Computed values

According to r2SCAN, YRh3In2 in P-3m1 has an average volume per atom of 17.5 A^3/atom. At the r2SCAN level, FeSrBa2N3 in P-1, no. 2 shows a density of 5.09 g/cm3, a ΔE vs. competing phases of 8 meV per atom and a cohesive energy (E_coh) of 4.31 eV per atom. According to r2SCAN, In2GeO2 in P2/m, no. 10 has a theoretical energy gap of 0.38 eV. At the rev-vdW-DF2 level, HfTe in R-3m, no. 166 shows an average volume per atom of 26.0 A^3/atom. At the r²SCAN+U level, LiMn4FeW2O12 in P1 shows a shear modulus μ of 57 GPa and a Young's modulus of elasticity of 152 GPa. At the r2SCAN level, RhVGe in Pnma, no. 62 shows a density of 8.59 g/cm3, a ΔE vs. competing phases of -15 meV per atom, a cohesive energy (E_coh) of 5.19 eV per atom and a total density of states (TDOS) at EF of 0.77 per eV per atom. At the r2SCAN level, CuV in P4/nmm, no. 129 shows a density of 7.54 g/cm3, a ΔE vs. competing phases of 31 meV per atom, a cohesive energy (E_coh) of 4.25 eV per atom and a total density of states (TDOS) at EF of 0.68 per eV per atom. At the r2SCAN level, Cs3Cd2VS6 in C2/c shows an E_form of -1.15 eV per atom. At the r2SCAN level, Cu2Pd2H in Cmce, no. 64 shows an E_form of -0.09 eV per atom. According to r2SCAN, Al9P in Pm, no. 6 has an E_form of -0.01 eV per atom. According to r²SCAN+DMFT at 600 K with J = 0.41 eV and a fixed double counting, paramagnetic, AlFe3C in R-3m, no. 166 (j: 0.41, double counting: fixed, bands: r2scan, kelvin: 600) has a gap in the paramagnetic DMFT spectral function of 0.0 eV, a DMFT mass renormalization of 1.49, a linear specific-heat coefficient γ (DMFT, per f.u.) of 16.5 mJ/(mol K²), a max. long-lived local moment mz (DMFT, PM phase) of 0.28 μB and a largest instantaneous local magnetic moment along one axis from DMFT of 1.61 μB. At the r2SCAN level, OsCrO4 in Pnc2, no. 30 shows a shear modulus μ of 117 GPa and a Young's modulus of elasticity of 301 GPa. At the r2SCAN level, calcite (CaCO3) shows a density of 2.71 g/cm3, a ΔE vs. competing phases of -223 meV per atom and a cohesive energy (E_coh) of 6.08 eV per atom. Experimentally, it has a density of 2.71 g/cm³ (calcite, at STP) and a cohesive energy of 2849.3 kJ/mol (298 K, enthalpy of atomisation at 298.15 K). At the r²SCAN+rVV10 level, PdCo4 in I4/m, no. 87 shows a shear modulus μ of 71 GPa and a Young's modulus of elasticity of 190 GPa. At the r²SCAN+rVV10 level, Ge3Sb16Se30 in P3m1, no. 156 shows an E_form of -0.20 eV per atom. According to r²SCAN+U, the (120) surface of La3Mg4Sb5O21 in P1 has a surface energy γ of 1.36 J/m2. At the r²SCAN+rVV10 level, Ga3Te2 in R-3m, no. 166 shows a theoretical energy gap of 0.00 eV. According to r2SCAN, Fe2B3 in P21/m, no. 11 has an E_form of -0.15 eV per atom. At the r2SCAN level, Zn4RuLa2 in P4/nmm, no. 129 shows a magnetic moment per atom of 0.00 μB/atom. At the r2SCAN level, P3N5 in Pna21, no. 33 shows an average volume per atom of 11.5 A^3/atom. In experiments on P3N5 (Imm2), the volume is 9.25 Å³/atom (diffraction). At the r2SCAN level, Y5N4 in R-3m, no. 166 shows an average volume per atom of 16.8 A^3/atom. At the r2SCAN level, CaMnSiO5 in C2/c shows an E_form of -2.80 eV per atom. At the r²SCAN+rVV10 level, Nb2S3 in P21/m, no. 11 shows an average volume per atom of 17.9 A^3/atom. At the r2SCAN level, MoTa2N5 in Pnma, no. 62 shows an average volume per atom of 9.7 A^3/atom.